Ta$_{5}$W$_{4}$Mo [P4/mmm], under uniaxial strain of +3% in the [110] direction
functional: r2SCAN
density of states N(E) averaged over approximately E$_{F}$ ± 0.2 eV: 0.656 states/eV per atom
E(ε) − E(0): 9.127 meV/atom
uniaxial stress (tension positive): 6.043 GPa

Ca3PdGa3Sn2 [P-62m]
functional: mBEEF
remark: doubtful
density of states N(E) averaged over approximately E$_{F}$ ± 0.2 eV: 0.332 states/eV per atom

AgCu [P4/mmm], under uniaxial strain of +1% in the [100] direction
functional: AM05
density of states N(E) averaged over approximately E$_{F}$ ± 0.2 eV: 0.288 states/eV per atom

TaVS2Se2 [R3m]
functional: rev-vdW-DF2+SOC
net spin moment: 0.1 μB per atom

Cd$_{4}$SnSe$_{2}$Te$_{3}$ [R3m], keeping the Pb$_{4}$SnSe$_{2}$Te$_{3}$ lattice
functional: HSE06
computed minimum direct band gap: 0.581 eV

Ni$_{3}$Pt$_{9}$Al$_{4}$ [Amm2]
functional: PBEsol
mean atomic volume: 14 Å³ per atom

V$_{3}$Hf$_{3}$GeSi$_{2}$ [P-62m]
functional: PET-OMat-S (machine-learned potential)
mean atomic volume: 17 Å³ per atom

HgS (mercury sulfide) [I-4m2]
functional: SCAN
computed electronic band gap: 0.0 eV
experiment: HgS (P3121): band gap 2.1 eV (red form)

HfPt2S2Se4 [P3m1], at 1 GPa
functional: HSE06+D3
mean atomic volume: 21 Å³ per atom

Cs$_{3}$GaF$_{6}$ [I4/mmm]
functional: r2SCAN
mean atomic volume: 21 Å³ per atom
experiment: Cs3GaF6 (Fm-3m): volume 21.08 Å³/atom (diffraction)

Ti$_{3}$Co$_{4}$ [I4/mmm]
functional: LAK
remark: doubtful: it includes the strain energy of another functional's geometry
formation energy from the elements: -0.2 eV per atom

La$_{4}$Ni$_{3}$PtO$_{10}$ [P-1], (001) biaxial strain, ε = -2%
functional: HSE06
net spin moment: 0.2 μB per atom